First-principles data

compound & system & measured & functional & work function [eV] \\
\hline
fcc Au & (111) slab, 11.8 Å thin film & work function = 5.5 eV ((111) face, two-photon photoemission) & PBEsol+D3(BJ) & 5.30 \\